formula  symmetry  system  lab value  theory  computed energy gap [eV]
titanium tantalum nitride (TiTaN)  P4/nmm  -  -  DFT-PBEsol  0.00
potassium scandium indium oxide (K₂ScInO₄)  P2/m  using the K₂TlInO₄ cell parameters  -  DFT (r2SCAN)  3.12
HfCoP  P-6m2  -  -  PBEsol+DMFT  0.00
L12 TiAl₃  -  uniaxially strained by -0.5% along [110]  unstrained TiAl3 (phase not stated): band gap 0 eV (metallic, no gap)  hybrid DFT (HSE06)  0.00
SbS2  C2/m  -  -  HSE06+D3(BJ)  1.08
Hg₆S₅Se  C2/m  -  -  hybrid DFT (HSE06)  0.00
Mg₂Be₃STe₄  R3m  -  -  DFT (LDA)  1.22
barium copper sulfide (BaCu₂S₂)  I4₁/amd  -  BaCu2S2 (phase not stated): band gap 2.3 eV  hybrid DFT (HSE06)  2.71
cesium rubidium iridium sulfide (CsRb₂Ir₃S₆)  Cm  (001) in-plane biaxial strain of +2%, no out-of-plane cell relaxation  -  hybrid DFT (HSE06)  2.28
NaBiSe2  R-3m  -  -  hybrid DFT (HSE06)  1.68
Na₂Ga₂STe₃  P3m1  -  -  HSE06+D3(BJ)  0.00
CdCu2SnTe3Se  Cm  -  -  hybrid DFT (HSE06)  0.68
strontium aluminum niobium oxide (Sr₂AlNbO₆)  I4/m  -  -  DD-r²SCANH+SOC  5.52
potassium tin hafnium selenide (K₂SnHfSe₄)  P2/m  sheared by +3.38% between the [100] and [010] axes  -  hybrid DFT (HSE06)  0.61
27R-SiC  -  (0001) in-plane biaxial strain of +1.6%, no out-of-plane cell relaxation  unstrained SiC (6-layer polytype, P63mc): band gap 3.02 eV (optical)  DFT (LDA)  1.91
titanium zirconium silicide (TiZr₂Si₂)  P4/mbm  using the TiTa₂Si₂ cell parameters  -  SOGGA11  0.00
BeZnTe2  P3m1  -0.75% biaxial strain in the (0001) plane  -  M05  3.29
Mg₂Zn₃S₄Se  I4̄m2  -  -  hybrid DFT (HSE06)  3.48
In₂Ga₃NAs₄  R3m  (0001) in-plane biaxial strain of +1%  -  hybrid DFT (HSE06)  0.00
intermetallic NiPt₅Fe₂  I4/mmm  (001) in-plane biaxial strain of -3.6%  -  DFT-PBEsol  0.00
CaCuO2  P4/mmm  +2% biaxial strain in the (100) plane  unstrained CaCuO2 (P4/mmm): band gap 1.5 eV  hybrid DFT (HSE06)  0.00
Sr2ZrTiO6  C2/m  -0.8% biaxial strain in the (001) plane  -  PBE0  4.95
lanthanum ruthenium germanide (LaRu₂Ge₂)  I4/mmm  -  -  DFT (LDA)  0.00
rubidium barium arsenide (RbBaAs)  P6₃/mmc  -  -  optPBE-vdW  0.67
In₃Ga₂P₄As  Imm2  (001) in-plane biaxial strain of -0.5%  -  hybrid DFT (HSE06)  1.36
intermetallic TaPd₂  Immm  (100) in-plane biaxial strain of -2.25%  -  vdW-DF-cx  0.00
intermetallic TaAu₄  C2/m  -  -  hybrid DFT (HSE06)  0.00
cesium thallium iridium chloride (Cs₂TlIrCl₆)  Fm3̄m  -  -  HSE12  3.68
hafnium molybdenum nickel silicide (HfMoNiSi₂)  I4̄m2  using the HfCoNiSi₂ cell parameters  -  LDA (VWN)  0.00
silver copper aluminum oxide (AgCuAl₂O₄)  P6̄m2  (0001) in-plane biaxial strain of +0.5%  -  DFT (r2SCAN)  1.34
mercury indium aluminum bromide (Hg₂InAlBr₄)  P1  using the Hg₂InAlCl₄ cell parameters  -  HISS  0.88
intermetallic HfPd₂Ag  P4/mmm  -  -  HISS  0.00